PBE gives LaAgTa2O7 [No. 119] a computed minimum direct energy gap of 1.537 eV.

SevenNet-0 (machine-learned potential) predicts that Mg3Sb2 [Pn-3m] has a volume per atom of 29 Å³/atom. In experiments on Mg3Sb2 (P-3m1), the volume is 26.18 Å³/atom (diffraction).

PBE predicts that Mo6Mn2Co4C [Fd-3m] has an a-axis length of 10.90 angstrom.

Vashishta (force field) predicts that zinc-blende InP (-4.5% (001) biaxial strain) (remark: without LO-TO splitting) has an ω_max(Γ) of 332 cm-1. In the lab, unstrained InP (zinc blende (B3), F-43m) shows a highest zone-centre phonon of 306.9 cm⁻¹ (confocal micro-Raman).

PBE predicts that CaAl2HfO6 [P4/mmm] has a lowest Γ-point phonon frequency excluding acoustic modes (imaginary reported as negative) of -206.0 cm-1.

GW (G0W0@PBE) predicts that cubic SrTiO3 [No. 221] has a computed minimum direct energy gap of 3.764 eV. Experimentally, it has a smallest direct gap of 3.75 eV (cubic perovskite).

rev-vdW-DF2 predicts that V3O4 [Fd-3m] (+2.4% biaxial strain in the (001) plane) has a net magnetization of 0.9 μB/atom.

PBE gives a two-dimensional (2D) nanosheet of CdZnCl4 (+2.4% equibiaxial in-plane strain) an E_vac − E_CBM of 4.1 eV.

MACE-MPA-0 (machine-learned potential) gives CoAg2Cu [No. 10] a lowest Γ-point phonon frequency excluding acoustic modes (imaginary reported as negative) of 51.00 cm-1.

WC gives wurtzite AlP [P63mc] (remark: without LO-TO splitting) an ω_max(Γ) of 433 cm-1.

PBE+D3(BJ) predicts that NbPCl [No. 187] (under 1.5 GPa) has an a-axis length of 3.233 angstrom, a unit-cell edge length c of 23.73 angstrom, a mass density of 4.927 g/cm3, a ⟨dNN⟩ of 2.490 angstrom, a shortest Nb–neighbor distance in the first coordination shell of 2.427 angstrom and a maximum first-shell Nb–neighbour separation r_max of 2.538 angstrom.

PBEsol gives Ga2Al2B3As7 [I-4m2] (-1.2% uniaxial strain along [100]) a unit-cell edge length c of 38.20 angstrom, a mass density of 4.823 g/cm3, a ⟨dNN⟩ of 2.241 angstrom, a shortest Ga–neighbor distance in the first coordination shell of 2.388 angstrom, a maximum first-shell Ga–neighbour separation r_max of 2.394 angstrom and a mean lateral strain ε_lat of 0.231 %.

PET-MAD-S 1.6+D3(BJ) (machine-learned potential) predicts that SnMgGe2N4 [No. 8] (-1.2% (001) biaxial strain) has a volume per atom of 13 Å³/atom.

HSE06 predicts that MgScS2I [No. 119] has a computed VBM–CBM gap of 3.2 eV.

PET-OMAD-S (machine-learned potential) gives NbIrSi [No. 62] a heat of formation of -0.9 eV per atom.

r2SCAN predicts that AuCoF3 [No. 167] has a net magnetization of 0.6 μB/atom.

vdW-DF-cx gives ZrMn4Al8 [No. 139] (under 8 GPa) a density of states N(E) averaged over approximately EF ± 0.4 eV of 0.608 states/eV per atom.

optB88-vdW predicts that HfZrO4 [P-4m2] has a volume per atom of 11 Å³/atom.

RPBE gives a two-dimensional (2D) nanosheet of SnTe (uniaxial strain εyy = +1.5%, y in-plane and ⊥ shortest lattice vector) (remark: doubtful: the k-points may have missed a band edge, or a crossing of bands) a computed minimum direct energy gap of 0.735 eV.

LDA predicts that AlB5N6 [No. 8] (-1.2% (100) biaxial strain) has an energy difference ΔE with respect to the unstrained lattice of 5.054 meV atom⁻¹ and a ⟨σ∥⟩ (tension positive) of -10.35 GPa.

PET-OMAD-S (machine-learned potential) predicts that CaCdGe [P-62m] has a heat of formation of -0.5 eV per atom.

PET-OMat-S (machine-learned potential) predicts that A-type Y2O3 [P-3m1] (+1% biaxial strain in the (0001) plane) has a volume per atom of 14 Å³/atom. In experiments on unstrained Y2O3 (Ia-3), the volume is 14.87 Å³/atom (diffraction).

MACE-MPA-0 (machine-learned potential) gives Mn3Ru3In2C2 [No. 47] (remark: not the ground state) a G_Hill of 89.41 GPa, a Young's modulus (Voigt–Reuss–Hill average) of 231.0 GPa and a total energy with respect to the P-4m2-ordered phase of -17.07 meV atom⁻¹.

GW (G0W0@PBE) predicts that ZrO2 [No. 137] has a computed minimum direct energy gap of 5.628 eV. In the lab, ZrO2 (tetragonal, P42/nmc) shows a smallest direct gap of 5.87 eV (film, nanostructure, 5 nm layers in Al2O3 nanolaminate, Al2O3 absorption subtracted, optical transmission and reflection).